Formula & Symmetry & System & observed & Functional & Magnetic moment per atom [μB per atom] \\
\hline
Sr$_{3}$CdFe$_{2}$O$_{6}$ & #12 & -0.8% (100) biaxial strain & - & DFT (PBE) & 0.5 \\
Cr3SnO & P-4m2 & - & - & DFT (PBE) & 0.0 \\
Cr2Pt3P2 & C2/c & - & - & DFT (PBE) & 0.7 \\
LuMn$_{3}$NiB & #191 & - & - & DFT (PBE) & 1.0 \\
Mn$_{2}$OS & #187 & under 10 GPa pressure & - & DFT (PBEsol) & 1.2 \\
MnSe & P4/nmm & - & - & DFT-LDA & 0.6 \\
MnNi2Si & Fm-3m & - & - & DFT-LDA & 0.9 \\
Mn$_{6}$AgZnN$_{2}$ & #123 & +2% uniaxial strain parallel to [110] & - & RPBE & 1.1 \\
CsMnH3 & Pm-3m & - & - & PBE0 & 0.0 \\
MnFe$_{2}$Ni$_{3}$ & #123 & -0.5% (001) biaxial strain & - & rSCAN & 1.8 \\
Fe$_{3}$Ni$_{2}$ & #12 & - & Fe0.6Ni0.4 (alloy, Fm-3m): saturation moment per atom = 1.82 μB & r2SCAN meta-GGA & 1.9 \\
CaMn$_{2}$PAs & #156 & - & - & r²SCAN+rVV10 & 0.0 \\
CuScAsCl & R3m & - & - & PBE+D3(BJ) & 0.1 \\
Fe$_{2}$CoPt$_{2}$Ir$_{3}$ & #25 & -3% (010) biaxial strain & - & DFT (PBEsol) & 0.9 \\
L10 NiFe & #123 & - & Fe0.5Ni0.5 (alloy, Fm-3m): saturation moment per atom = 1.69 μB (experimental value quoted from Swartzendruber et al.) & r2SCAN meta-GGA & 1.7 \\
L10-ordered MnGa & - & - & - & DFT (PBE) & 1.2 \\